formula	symmetry	case	method	remark	result	experiment
BiNiSn	R-3m	-	r2SCAN+rVV10	doubtful: it includes the strain energy of another functional's geometry	formation energy -0.06 eV per atom	-
InN6Sc4Y	P3m1	-	rMS-RPBEl	-	theoretical smallest direct gap 1.357 eV	-
FeInNbRu	F-43m	-	DFT-PBEsol	-	volume 14.9 Å³ per atom	-
SSeSn	P3m1	-	r2SCAN+D3(BJ)	-	lattice constant a 3.742 Å; lattice constant c 24.34 Å; density 5.170 g/cm³; mean distance to the nearest neighbour 2.633 Å	-
Ni2PdPt2Ru	P4/mmm	-	SCAN+rVV10	-	density of states within about 0.2 eV of the Fermi level 1.050 states/eV per atom; spin polarisation near the Fermi level -46.18 %; largest spin moment on one atom 0.910 μB	-
NbCoNiCu	Pmmm	-	DFT-PBEsol	-	density of states within about 0.2 eV of the Fermi level 1.272 states/eV per atom; mean Fermi velocity 2.115 10⁵ m/s; shear modulus (Hill average) 54.02 GPa; Young's modulus (Hill average) 149.8 GPa; Poisson's ratio (Hill average) 0.386; longitudinal speed of sound in a polycrystal 5.580 km/s	-
Cl4InNa2Tl	Imma	-	DFT-PBEsol	-	theoretical band gap 2.29 eV	-
Zr6PtSn	Pm-3	-	OFR2	-	formation energy -0.50 eV per atom	-
Ir8Ni3	C2/m	at 7.5 gigapascals	SOGGA11	-	volume 13.3 Å³ per atom	-
ZnPbH6	R-3m	-	PET-OMat-S (machine-learned potential)	without LO-TO splitting	highest zone-center phonon frequency 1280 cm⁻¹	-
Pb4Se3Te	P2/c	-	GFN1-xTB (tight binding)	-	energy relative to the Imm2 order -7.723 meV/atom	-
Ag3Mn3Se8V	R-3m	-	DFT-r2SCAN	-	elastic constant C13 48.70 GPa; elastic constant C33 80.67 GPa; elastic constant C44 12.20 GPa; largest spin moment on one atom 4.038 μB; Poisson's ratio (Hill average) 0.377; longitudinal speed of sound in a polycrystal 3.691 km/s	-
Ba3O9Ti2Zr	Cmmm	at 6 gigapascals	DFT-PBEsol	-	hole mass (harmonic mean over directions) 1.256 m_e	-
Sn3Bi	I-42d	-	rVV10	-	density of states within about 0.2 eV of the Fermi level 0.515 states/eV per atom	-
KHgCl3	Pm-3m	-	SevenNet-l3i5 (machine-learned potential)	-	longitudinal speed of sound in a polycrystal 3.249 km/s; transverse speed of sound in a polycrystal 1.568 km/s; elastic Debye temperature 168.0 K	-
SnGeSSe	P21/m	+2% biaxial strain in the (001) plane, other dimensions held	rev-vdW-DF2	-	energy relative to the unstrained cell 4.969 meV/atom; mean in-plane stress, positive in tension 1.694 GPa	-
AsBiNbTa	Cm	-	WC	-	density of states within about 0.2 eV of the Fermi level 0.266 states/eV per atom	-
AuSbSe	C2/m	at 2 gigapascals	MACE-MPA-0 (machine-learned potential)	-	volume 25.5 Å³ per atom	-
Rh2Si2U	I4/mmm	-	rVV10	-	volume 16.7 Å³ per atom	volume = 16.08 Å³/atom (diffraction)
AgCu2Fe	I-4m2	-	EAM (force field)	-	elastic constant C44 43.76 GPa; Poisson's ratio (Hill average) 0.399; longitudinal speed of sound in a polycrystal 3.972 km/s; transverse speed of sound in a polycrystal 1.627 km/s; elastic Debye temperature 229.6 K	-
Mo3S2Se4SnTe2	P3m1	-	GAM	-	density of states within about 0.4 eV of the Fermi level 0.224 states/eV per atom	-
Mg6O8Ti	Fm-3m	-	DFT-r2SCAN	doubtful	mean electron effective mass 3.05 electron masses	-
Sr2SiPtO6	I4/m	-	DFT-HSE06	-	theoretical smallest direct gap 1.960 eV	-
Ga3MnY2Zn4	P-4m2	-	PET-OMat-S (machine-learned potential)	-	bulk modulus 75 GPa	-